Simulation summary

Sr2SnO4 (space group Cmce), Te substituting for Sn, 1 in 4 by r2SCAN (remark: doubtful) => substitution energy E$_{sub}$ 3.64 eV
CsCrP2S7 (space group C2), Cl substituting for S (site 1 of 4), 1 in 28 by HSE06 => substitution energy E$_{sub}$ 0.61 eV
YNbO4 (space group P2/c), (010) surface, 10.8 Å film by HSE06 => calculated direct band gap 4.882 eV; vs expt.: bulk YNbO4 (monoclinic fergusonite, C2/c): band gap = 4.56 eV (powder, 300 K, diffuse reflectance)
Ge4 S3 Sn1 Te2(11$\bar{2}$0) slab (space group R3m, no. 160), 4.0 Å thick layer by HSE06 => calculated direct band gap 1.645 eV
Co1 Ge1 Ni1 Zn1(110) slab (space group F$\bar{4}$3m, no. 216), 4.0 Å thick layer by r2SCAN => average nearest-neighbor distance 2.456 Å, film thickness measured between the outermost atomic centers 2.523 Å, min. internuclear distance 2.412 Å
Cd1 Hf1 Mg1 Zn1 (space group Pmmm, no. 47) by HSE06 => D(E) averaged from about 0.4 eV below to about 0.4 eV above E$_F$ 0.308 states/eV per atom
Al4 Fe7 Ga1(10$\bar{1}$0) slab (space group P$\bar{3}$m1, no. 164), 7.0 Å thick layer by LDA (remark: doubtful: it includes the strain energy of another functional's geometry) => E$_{surf}$ 2.57 J/m²
Pd5Au2Cu (space group Pbam), Ni substituting for Pd (site 3 of 3), 1 in 20 by PBEsol (remark: doubtful) => M$_{tot}$ per cell 0.889 Bohr magnetons
PdAl4Si (space group I41/amd), (110) surface, 10.5 Å film by LDA (remark: doubtful: it includes the strain energy of another functional's geometry) => E$_{surf}$ 1.23 J/m²
Co4 Ge6 Sr1(001) slab (space group I$\bar{4}$2m, no. 121), 4.3 Å thick layer by PBEsol => D(E) averaged from about 0.2 eV below to about 0.2 eV above E$_F$ 1.057 states/eV per atom
Nb3CrAl2C2 (space group P3m1), neutral Al vacancy (12-fold site), 32-atom cell, from the pure elements by PBEsol => E$_{form}$ 3.43 eV
B1 Cr1 Zr1(001) slab (space group P4/nmm, no. 129), 13.4 Å thick layer by rev-vdW-DF2 (remark: doubtful: it includes the strain energy of another functional's geometry) => E$_{surf}$ 2.02 J/m²